Computed values

InAl2As3 [P3m1]; PBEsol; calculated lowest direct band-gap energy E_dir 0.790 eV
rock-salt potassium chloride [Fm-3m]; GW (G₀W₀@LDA); calculated lowest direct band-gap energy E_dir 8.118 eV; vs experiment: band gap = 8.7 eV
PbZnSSe [P3m1], +1.5% uniaxial strain parallel to [0001]; HSE06@PBE; calculated lowest direct band-gap energy E_dir 1.131 eV
α-cristobalite SiO2 [P41212]; PBE+rVV10L; calculated lowest direct band-gap energy E_dir 5.484 eV; vs experiment: SiO2 (P42/mnm): optical gap = 8.75 eV (single crystal, 290 K, optical absorption threshold)
ordered WS1.5Se0.5 [Pmn21]; r²SCAN+D3(BJ); calculated lowest direct band-gap energy E_dir 1.615 eV
rutile titanium dioxide, +4.5% uniaxial strain parallel to [110]; LDA; calculated lowest direct band-gap energy E_dir 1.915 eV; vs experiment: unstrained TiO2 (rutile, P42/mnm): smallest direct gap = 3.2 eV
ZrSSe [P3m1], uniaxial strain ∥ [11-20]: +2.4%, transverse dimensions constant; r2SCAN; calculated lowest direct band-gap energy E_dir 1.378 eV
In2Ga2PSbAs2 [C2], at 6 GPa; HSEsol; calculated lowest direct band-gap energy E_dir 1.038 eV
c-boron nitride; GW (G₀W₀@PBE); calculated lowest direct band-gap energy E_dir 11.05 eV; vs experiment: BN (hexagonal (h-BN), P63/mmc): smallest direct gap = 6.4 eV (film, 300 K, photocurrent spectroscopy)
ordered AlP0.5As0.5 [P3m1]; mBJ; calculated lowest direct band-gap energy E_dir 2.643 eV
Ga5BN6 [R3]; HSE06; calculated lowest direct band-gap energy E_dir 3.694 eV
Sb2Se2Te, two-dimensional crystal; r2SCAN; calculated lowest direct band-gap energy E_dir 1.212 eV